Calculations on Ge1 O4 Zr1 (R-3m) with SevenNet-0+D3(BJ) (machine-learned potential) yield a formation energy of -2.27 eV atom⁻¹. Calculations on WRuN (I-4m2) with MACE-MPA-0 (machine-learned potential) yield a lowest zone-center optical phonon frequency (negative if imaginary) of -333.7 cm^-1. Calculations on As2 In4 N1 P1 (P-42m) (under 2 GPa) with r²SCAN (remark: doubtful) yield a mean density of states in a window of roughly ±0.2 eV centred on EF of 0.034 states/eV per atom. With r²SCAN+D3(BJ), we obtain for Mo1 Nb2 S8 W1 (P3m1) (under biaxial strain of +2% in the (0001) plane) a strain energy of 11.84 meV/atom and a ⟨σ∥⟩ (tension positive) of 5.179 GPa. Calculations on Pb2TiSnO6 (P4mm) with rVV10 yield a G_VRH of 35.97 GPa, an isotropic Young's modulus in the Voigt–Reuss–Hill (VRH) scheme of 92.96 GPa, an elastic constant C11 of 190.8 GPa, an elastic constant C12 of 101.2 GPa and an elastic constant C13 of 67.42 GPa. With PET-OMAD-S (machine-learned potential), we obtain for NiSi2 (Fm-3m) (-3% uniaxial strain along [001]) a strain energy of 4.701 meV/atom and a uniaxial normal stress (compression negative) of -3.832 GPa. With r²SCAN, we obtain for Hf1 O8 Si2 Sn1 (Imm2) (cell parameters taken from SnGeSi2O8) a conduction-band effective mass of 0.46 mₑ. With PET-OMat-S (machine-learned potential), we obtain for Fe4Co3Pd (P4/mmm) a lowest zone-center optical phonon frequency (negative if imaginary) of 93.97 cm^-1. With MACE-MPA-0 (machine-learned potential), we obtain for Ag3 Al4 La2 Ni3 (Amm2) (remark: without LO-TO splitting) a highest-frequency Γ mode without LO–TO splitting of 335 cm^-1. Calculations on TaCrAlC (P63mc) with PBE yield a theoretical density of 8.757 g cm⁻³, an average nearest-neighbour interatomic distance of 2.204 Å, a cell length a of 3.001 Å, a lattice parameter c of 13.22 Å and an average distance from the Ta site to its 3 nearest neighbors of 2.176 Å. With optB88-vdW, we obtain for SiSe2 (P42/mnm) a volume of 22.5 Å³ per atom. As measured, SiSe2 (Ibam) has a volume of 28.28 Å³/atom (diffraction). Calculations on zinc-blende ZnS (F-43m) with r²SCAN yield an energy relative to wurtzite of -2.54 meV/atom. Calculations on As1 Nb1 Se8 Tl6 (P-43m) with PBE yield a directional harmonic mean hole mass ⟨1/mh*⟩⁻¹ of 1.115 mₑ. With vdW-DF-C09, we obtain for Al1 As2 B3 P2 (Cm) a volume of 15.0 Å³ per atom. With r²SCAN, we obtain for AgO (P42/mmc) (+0.75% biaxial strain in the (001) plane) a mean density of states in a window of roughly ±0.2 eV centred on EF of 0.428 states/eV per atom, a mean carrier speed at the Fermi energy of 3.642 10⁵ m/s, a strain energy of 0.415 meV/atom and a ⟨σ∥⟩ (tension positive) of 0.830 GPa. Calculations on Ba1 Bi2 Nb2 O11 (R-3m) with HSE06 yield a calculated Eg (direct) of 2.159 eV.